Computed values

Compound  Symmetry  Case  Method  Remark  Result  observed
Al4Ni3Pt  I4/mmm, No. 139  neutral missing Al atom, 32-site supercell, all Δμ = 0 relative to the elemental phases  PET-OMAD-S (machine-learned potential)  -  defect formation enthalpy ΔH_f 2.1 eV  -
CaNiO8Pt3  R-3m, No. 166  neutral missing O atom (next to 1 Ni and 2 Pt), supercell of 26 atoms  HSE06  -  calculated max. energy gap near E_F 2.007 eV; calculated occupied-unoccupied gap 2.007 eV; cell spin magnetic moment 4 μ_B; maximum atom-resolved spin moment 1.763 μ_B  -
NbTi8  I4/mmm, No. 139  (110) face, 18.4 Å thick film  PBEsol  -  WF 4.3 eV  -
TiCu4  Pnma  -  r²SCAN+rVV10  -  formation energy -0.1 eV atom⁻¹  formation enthalpy = -27.65 kJ/mol (calorimetry)
Ba3AlN3  P63/m  (11-20) surface, 8.0 Å film  HISS  doubtful: it includes the strain energy of another functional's geometry  surface energy σ 0.9 J/m²  -
OV  R-3m, No. 166  (11-20) face, 9.2 Å thick film  PBEsol  doubtful  surface energy σ 1.6 J/m²  -
C5NbSi2Ti2  P3m1, No. 156  Ge substitutional on Si (site 1 of 2), 1 out of 8  PET-MAD-S 1.6 (machine-learned potential)  -  energy of substitution 1.3 eV  -
Ca2NiCuSn4  Amm2  (010) surface, 10.9 Å film  BEEF-vdW  -  WF 4.0 eV  -